Within HISS, LiAlO2 (I-42d) is found to have a volume per atom of 10 Å3/atom. Experiment gives LiAlO2 (P41212) a volume of 10.43 Å³/atom (345 K, diffraction).
Within BEEF-vdW, AuNi5 (P4/mmm, no. 123) is found to have a volume per atom of 12 Å3/atom.
Within PBEsol+D3, Be2Zn2STe3 (P-4m2) is found to have a volume per atom of 22 Å3/atom.
Ti4WCo3 (P4/mmm) was studied in vdW-DF3-opt2, where its volume per atom equals 14 Å3/atom.
Within r2SCAN meta-GGA, RhMnCaP2 (I-4m2, no. 119) (-1% [100] uniaxial strain) is found to have a volume per atom of 15 Å3/atom.
SnHf2 (Fmmm, no. 69) was studied in DFT (PBEsol) (remark: doubtful: it relaxed to a cell whose proportions differ from the given one's by over 8%), where its volume per atom equals 21 Å3/atom.
Within DFT (PBEsol), Co2MnY2 (Immm, no. 71) is found to have a volume per atom of 17 Å3/atom.
ScInO2 (R-3m, no. 166) was studied in DFT (PBEsol), where its volume per atom equals 15 Å3/atom.
Within PET-MAD-S 1.6+D3(BJ) (machine-learned potential), ZrS2 (zirconium disulfide) (C2/m, no. 12) is found to have a volume per atom of 23 Å3/atom.
ScCaSb (P4/nmm, no. 129) was studied in r2SCAN meta-GGA, where its volume per atom equals 27 Å3/atom.
SbAsSSe2 (C2/m) was studied in PET-OMat-S+D3(BJ) (machine-learned potential), where its volume per atom equals 24 Å3/atom.
Y2Rh2PbSi (Imma) was studied in r2SCAN meta-GGA, where its volume per atom equals 21 Å3/atom.
ZrHf2S6 (Cm, no. 8) was studied in DFT (PBEsol), where its volume per atom equals 22 Å3/atom.
Within MS-B86bl, W2ScNaO8 (I-4, no. 82) is found to have a volume per atom of 12 Å3/atom.
In4SbPBi2 (I-4, no. 82) (biaxially strained by +1% in the (001) plane) was studied in MACE-MPA-0 (machine-learned potential), where its volume per atom equals 35 Å3/atom.
Within r2SCAN meta-GGA, RhCs2F5 (P4/mmm, no. 123) is found to have a volume per atom of 22 Å3/atom.
Within HSE12, GaInAuCa (C2/m, no. 12) is found to have a volume per atom of 22 Å3/atom.
HfFe4Si3 (P4/mmm, no. 123) was studied in r2SCAN meta-GGA, where its volume per atom equals 11 Å3/atom.
Within HSE06 hybrid DFT, CdCaF4 (P4/mmm, no. 123) is found to have a volume per atom of 14 Å3/atom.
GaInSc2O6 (P-3m1, no. 164) (at p = 1.5 GPa) was studied in HSE06 hybrid DFT, where its volume per atom equals 12 Å3/atom.
Within r2SCAN meta-GGA, TeS3 (R-3c) is found to have a volume per atom of 22 Å3/atom.
Within PBEsol+D3(BJ), Mg3Ga2O6 (R3m) is found to have a volume per atom of 11 Å3/atom.
Al2Ga2P2BiSb (Pmm2) was studied in LAK, where its volume per atom equals 26 Å3/atom.
AuPt2Hf3 (P4/mmm, no. 123) was studied in HSE06 hybrid DFT, where its volume per atom equals 19 Å3/atom.
Within DFT-LDA, Cd3MgSeTe3 (R3m, no. 160) is found to have a volume per atom of 31 Å3/atom.
Within r2SCAN+D3(BJ)-ATM, TaZr3C2N2 (R-3m, no. 166) (biaxially strained by +1.5% in the (0001) plane) is found to have a volume per atom of 12 Å3/atom.
Within r2SCAN+D3(BJ)-ATM, SnTiO4 (Cmmm, no. 65) is found to have a volume per atom of 11 Å3/atom.
In2LaSbTe6 (Pm, no. 6) was studied in SCAN+rVV10, where its volume per atom equals 36 Å3/atom.
VMg2O3 (C2/m, no. 12) was studied in DFT (PBEsol), where its volume per atom equals 9 Å3/atom.
Within PET-MAD-S 1.6 (machine-learned potential), Ti6Al2C (P4/mmm) is found to have a volume per atom of 15 Å3/atom.
Within rev-vdW-DF2, AsO2 (arsenic dioxide) (Im-3m, no. 229) is found to have a volume per atom of 12 Å3/atom. Measurements on AsO2 (Pnma) find a volume of 13.63 Å³/atom (diffraction).
BaMgAl3 (I-4m2) was studied in MS-PBEl, where its volume per atom equals 25 Å3/atom.